Calculated properties

[DD-r2SCANH] Ti2Pt2GaSb (I-42d), V substituting for Ti, 1 in 8: calculated widest gap near the Fermi level = 0.686 eV, calculated gap between filled and empty levels = 0.686 eV, net spin moment of the cell = 1 μB, largest spin moment on one atom = 1.693 μB
[mBEEF] CaAg2 (Imma), Hf substituting for Ca, 1 in 8: density of states within about 0.4 eV of the Fermi level = 0.491 states/eV per atom
[HSE06 hybrid DFT] AlSrSi2 (P-3m1, trigonal): bulk modulus = 60 GPa
[r2SCAN meta-GGA] Zr5Pb3Te (P63/mcm), Ti substituting for Zr (8-fold site), 1 in 20: substitution energy = 0.72 eV
[r2SCAN meta-GGA] Pd5Ni4 (Immm), Cu substituting for Ni, 12.5% Cu: density of states within about 0.4 eV of the Fermi level = 0.868 states/eV per atom, spin polarisation near the Fermi level = -64.21 %, net spin moment of the cell = 9.145 μB, largest spin moment on one atom = 1.037 μB
[r2SCAN meta-GGA] Bi2Al4O9 (Pbam), Ag substituting for Al (4-fold site), 1 in 8: substitution energy = 9.99 eV
[DFT-LDA] MoTiS2Te2 (P-6m2, hexagonal), neutral V_S center, 24 atoms/cell: density of states within about 0.4 eV of the Fermi level = 0.447 states/eV per atom, net spin moment of the cell = 0.000 μB, largest spin moment on one atom = 0.000 μB
[HSEsol] CrAgO3F (C2/m, monoclinic), freestanding sheet, thickness 1 layer: calculated band gap = 3.33 eV
[BEEF-vdW] ordered Zr0.75Ti0.25N (I4/mmm, tetragonal), C_N center (next to 1 Ti and 5 Zr), 1-in-16 replacement: substitution energy = 1.27 eV
[DFT (PBEsol)] HoTiGe (P4/nmm): volume = 20.4 Å³ per atom; vs measured: volume 20.30 Å³/atom (diffraction)
[DFT-LDA] Ti2C (P-3m1, trigonal), neutral V_C center, 27-atom cell, Ti-rich growth conditions (remark: doubtful: it includes the strain energy of another functional's geometry): formation energy = 0.88 eV
[HSE06 hybrid DFT] Pt4CoV5(1 1 0) surface (P4/mmm, tetragonal), slab thickness = 7.5 Å: calculated band gap = 0.00 eV
[DFT (PBEsol)] Al2CuIr (Fm-3m, cubic), Zn_Al center, 1-in-16 replacement: density of states within about 0.4 eV of the Fermi level = 0.367 states/eV per atom
[r2SCAN+rVV10] Heusler NbCo2Al (Fm-3m), W substituting for Nb, 1 in 8 (remark: doubtful: it includes the strain energy of another functional's geometry): substitution energy = 0.79 eV
[GW (G₀W₀@r2SCAN)] ZnGeO3 ilmenite: calculated band gap = 4.75 eV
[HSE06 hybrid DFT] Sn4Cu2Ag, (10-11) thin film, around 7 Å in thickness, indices relative to the ordered structure's axes: calculated band gap = 0.00 eV
[r2SCAN+D3(BJ)] ScSb5Se3Te6 (P1, triclinic), neutral V_Te center (site 1 of 6), 30 atoms/cell: mean outward shift of the defect site's first shell of neighbours = -0.198 Å, largest shift of a host atom = 0.552 Å
[HSE12] TiO2-II, Hf_Ti center, 1-in-16 replacement: calculated widest gap near the Fermi level = 4.829 eV, calculated gap between filled and empty levels = 4.829 eV; vs measured: TiO2 (Pbcn): band gap 3.18 eV (powder, nanostructure, valence-loss EELS and UV-VIS diffuse reflectance)
[HSE06 hybrid DFT] PtK2RbO4(1 0 0) surface (I-4m2, tetragonal), slab thickness = 15.8 Å: calculated band gap = 0.00 eV
[r2SCAN meta-GGA] Sn6Ru5Fe (C2/m, monoclinic): magnetic moment = 0.46 μB per atom
[DFT (PBEsol)] Pb3MgS2Se2 (Pmm2, orthorhombic): calculated gap between filled and empty levels = 0.051 eV
[DFT (PBEsol)] Zn3Au2Ni, (101) thin film, about 9 Å thick, orientation given in the ordered crystal's axes, with palladium in place of the outermost gold (remark: doubtful): density of states within about 0.2 eV of the Fermi level = 0.373 states/eV per atom
[TM] InNb4C2O (P-6m2, hexagonal), neutral V_Nb center (6-fold site), 32 atoms/cell (remark: doubtful: the average over energy may be far from the value at the Fermi level itself, and can even change the other way): density of states within about 0.4 eV of the Fermi level = 0.401 states/eV per atom
[GAM] Al2Ag2La(1 0 0) surface (P4/nmm, tetragonal), slab thickness = 11.0 Å: density of states within about 0.2 eV of the Fermi level = 0.777 states/eV per atom
[optPBE-vdW] Cu5NiPt4(1 0 0) surface (C2/m, monoclinic), slab thickness = 13.0 Å: density of states within about 0.2 eV of the Fermi level = 0.830 states/eV per atom, spin polarisation near the Fermi level = -19.43 %, largest spin moment on one atom = 0.614 μB
[r2SCAN meta-GGA] PdPtFe3Mn (Pmm2, orthorhombic): density of states within about 0.2 eV of the Fermi level = 0.467 states/eV per atom, spin polarisation near the Fermi level = -40.72 %, largest spin moment on one atom = 3.758 μB
[vdW-DF2] Ta9Re2Si16 (C2), middle pair: density of states within about 0.4 eV of the Fermi level = 0.383 states/eV per atom
[DFT (PBEsol)] Ti5Se4 (I4/m), Fe substituting for Ti (12-fold site), 1 in 15: density of states within about 0.4 eV of the Fermi level = 0.683 states/eV per atom, spin polarisation near the Fermi level = 2.09 %, net spin moment of the cell = 2.015 μB, largest spin moment on one atom = 2.203 μB
[PET-MAD-S 1.6 (machine-learned potential)] Hf3Sc2YN6 (C2/m, monoclinic) (remark: without LO-TO splitting): highest zone-center phonon = 589 cm⁻¹
[HISS] CoCu2Al2 (I4mm): magnetic moment = 0.34 μB per atom
[DFT-LDA] Ga2BP3 (P3m1), neutral B vacancy (site 2 of 2), 48-atom cell, from the pure elements (remark: doubtful: it includes the strain energy of another functional's geometry): formation energy = 1.51 eV
[DFT (PBEsol)] Sc10Ge4N3 (I4/mmm, tetragonal), neutral V_N center (site 2 of 2), 34-atom supercell, elemental reference states: formation energy = 4.57 eV